| compound | space group | case | theory | net magnetic moment μ [μB per atom] | measured |
|---|---|---|---|---|---|
| V2TaMoO8 | Cmmm | - | LDA | 0.34 | - |
| CrTiN2 | R-3m | - | GGA-PBEsol | 0.51 | - |
| monoclinic CoAu2Cu | #12 | +1% biaxial strain in the (100) plane | RPBE | 0.46 | - |
| MnFe2CoNi8 | Pmm2 | -2.4% uniaxial strain along [010] | GGA-PBE | 1.30 | - |
| monoclinic Co2Pd2SiGe | #6 | - | GGA-PBE | 0.19 | - |
| tetragonal PrAu2Al2 | #129 | -0.75% biaxial strain in the (110) plane | GGA-PBEsol | 0.46 | - |
| CoPd | P4/mmm | - | GGA-PBEsol | 1.13 | CoPd (Fm-3m): saturation moment per atom = 1.16 μB (extrapolated to 0 K and infinite field, magnetic induction) |
| tetragonal Ba5ScMn2O10 | #139 | - | r²SCAN | 0.39 | - |
| hexagonal FeTaS4 | #187 | +3% biaxial strain in the (0001) plane | GGA-PBE | 0.25 | - |
| trigonal MnFeCo4Ni2 | #156 | -1% biaxial strain in the (0001) plane | GGA-PBEsol | 1.04 | - |
| monoclinic Mn2Ni4ZnGe | #12 | +2.4% uniaxial strain along [001] | WC | 1.00 | - |
| rhombohedral La2FeAlO6 | #148 | - | r²SCAN | 0.50 | - |
| Na3Co3TeO8 | C2/m | - | r²SCAN | 0.13 | - |
| Heusler MnRh2Ge | Fm-3m | - | r²SCAN | 1.25 | saturation moment per atom = 1.155 μB (saturation magnetisation) |
| cubic Rb2MnF6 | #225 | -0.8% biaxial strain in the (111) plane | AM05 | 0.33 | - |
| monoclinic V4PbO8 | #12 | - | PBE+U | 0.15 | - |